Simulation summary

[r2SCAN+D4] BiSbO3 (Pna21): mean electronic dielectric constant ε_∞ = 4.938, long-wavelength refractive index n_∞ averaged over polarisation directions = 2.222
[PBEsol] SnGe5N8 (F-43m), -1.6% biaxial strain in the (001) plane: volume = 10 Å³/atom
[HSE06] titanium antimonide Ti3Sb (Pm-3n, cubic): calculated band gap E_g = 0.0 eV; vs measured: band gap 0 eV (A15, a metal, no gap)
[RPA@PBEsol] iridium silicide Ir2Si (Fm-3m, cubic) (remark: doubtful: it includes the strain energy of another functional's geometry): heat of formation = -0.4 eV/atom
[SevenNet-l3i5 (machine-learned potential)] ordered Sc0.25Al0.75N (P3m1, trigonal), -1% biaxial strain in the (0001) plane: volume = 11 Å³/atom
[PET-OMAD-S (machine-learned potential)] intermetallic CuAu3In8 (Pm-3m, cubic): G_Hill = 19.12 GPa, E_VRH = 52.42 GPa, Γ-point frequency of the computational cell's topmost phonon branch = 159.4 cm⁻¹, mixing energy relative to AuIn2 and CuIn2 in the Fm-3m structure = 3.130 meV atom⁻¹, Poisson's ratio (Hill) = 0.371, longitudinal wave velocity of the polycrystalline aggregate = 3.106 km s⁻¹
[PET-OMAD-S (machine-learned potential)] Mg4SnC2Sb (P-6m2): heat of formation = 0.3 eV/atom
[rVV10] ordered WSe1.25Te0.75 (P3m1, trigonal), +1% uniaxial strain along [1-100]: strain-induced change in total energy = 1.034 meV atom⁻¹, σ_uniaxial (tensile > 0) = 1.417 GPa
[PET-MAD-S 1.6 (machine-learned potential)] W3Mo3SnGe (R3): G_Hill = 122.5 GPa, E_VRH = 310.1 GPa, C11 = 377.3 GPa, C12 = 134.4 GPa, C13 = 151.3 GPa, C33 = 358.3 GPa
[HISS+SOC] intermetallic ScZr3 (P-6m2, hexagonal), on the lattice of YZr3: mean density of states in a window of roughly ±0.2 eV centred on E_F = 0.684 states/eV per atom, ⟨v_F⟩ = 3.509 10⁵ m/s
[HSE06] indium silver selenide InAgSe2 (P2/m, monoclinic), on the lattice of YAgSe2: calculated E_g^dir = 0.476 eV; vs measured: unstrained InAgSe2 (I-42d): band gap 1.18 eV
[HSE06] TaMoVCrC2 (P4mm, tetragonal) (remark: without LO-TO splitting): ω_max(Γ) = 727 cm⁻¹
[r2SCAN-L] ordered Hf2In0.5Ga0.5O (P-6m2, hexagonal): mean density of states in a window of roughly ±0.2 eV centred on E_F = 0.576 states/eV per atom
[rVV10] TiReSSe3 (P3m1, trigonal) (remark: without LO-TO splitting): ω_max(Γ) = 358 cm⁻¹
[PBEsol] intermetallic NbRh (P4/mmm, tetragonal), +1.6% biaxial strain in the (100) plane: mean density of states in a window of roughly ±0.2 eV centred on E_F = 0.840 states/eV per atom, ⟨v_F⟩ = 6.042 10⁵ m/s, strain-induced change in total energy = 10.42 meV atom⁻¹, average in-plane stress (tensile positive) = 6.867 GPa
[BLYP] Sn2Si2CGe3 (Amm2, orthorhombic) (remark: doubtful: it includes the strain energy of another functional's geometry): heat of formation = 0.4 eV/atom
[GW (G₀W₀@r2SCAN)] silver metaborate (C2/c, monoclinic): calculated E_g^dir = 3.644 eV
[PET-MAD-S 1.6 (machine-learned potential)] intermetallic PdPt5 (C2/m, monoclinic): volume = 15 Å³/atom
[PET-OMAD-S (machine-learned potential)] Sr2GeSe4 (Ama2), -0.75% biaxial strain in the (001) plane: volume = 28 Å³/atom; vs measured: unstrained Sr2GeSe4 (Ama2): volume 28.70 Å³/atom (diffraction)
[PET-MAD-S 1.6 (machine-learned potential)] MgCN2 (R-3m), +3% uniaxial strain along [0001]: strain-induced change in total energy = 9.922 meV atom⁻¹, σ_uniaxial (tensile > 0) = 9.968 GPa
[BEEF-vdW] ordered Zn0.5Hg0.5Se (P-4m2, tetragonal): mixing energy relative to ZnSe and HgSe in the F-43m structure = 18.57 meV atom⁻¹
[r2SCAN] Sc4As3S (Cmmm, orthorhombic), +2% biaxial strain in the (001) plane, other dimensions held: mean density of states in a window of roughly ±0.2 eV centred on E_F = 0.247 states/eV per atom, strain-induced change in total energy = 10.92 meV atom⁻¹, average in-plane stress (tensile positive) = 4.196 GPa
[optB86b-vdW] intermetallic Ti3Pd2Zn (P4mm, tetragonal) (remark: doubtful: it includes the strain energy of another functional's geometry): heat of formation = -0.4 eV/atom
[r2SCAN] ZnTlAlSe2STe (P1): volume = 27 Å³/atom
[RS-DDH+SOC] ordered Mo0.75W0.25S3 (P1, triclinic): calculated band gap E_g = 1.6 eV
[PBEsol] cesium scandium sulfide CsScS2 (P63/mmc, hexagonal), -4.5% uniaxial strain along [1-100]: lowest optical phonon frequency at Γ (imaginary shown as negative) = 49.61 cm⁻¹
[PBEsol] ordered BaMg1.5Zn0.5 (R-3m, rhombohedral): calculated band gap E_g = 0.0 eV
[rVV10] ordered Zr0.5Ti0.5Te2 (P2/m, monoclinic), +2.4% biaxial strain in the (100) plane, other dimensions held (remark: without LO-TO splitting): ω_max(Γ) = 216 cm⁻¹
[LDA] intermetallic Zn2InHgAl2 (P4mm, tetragonal) (remark: doubtful): mean density of states in a window of roughly ±0.4 eV centred on E_F = 0.330 states/eV per atom
[PBEsol] chromium zirconium arsenide CrZrAs2 (P-3m1, trigonal): mean density of states in a window of roughly ±0.4 eV centred on E_F = 0.500 states/eV per atom, G_Hill = 70.40 GPa, E_VRH = 177.0 GPa, C11 = 176.8 GPa, C12 = 78.80 GPa, C13 = 96.09 GPa
[PBEsol] intermetallic Zr5Ir (Cmmm, orthorhombic), on the lattice of Nb5Ir: lowest optical phonon frequency at Γ (imaginary shown as negative) = 126.8 cm⁻¹
[LDA] ordered In0.75Ga0.25P0.5Sb0.5 (C2/m, monoclinic) (remark: doubtful: it includes the strain energy of another functional's geometry): heat of formation = 0.0 eV/atom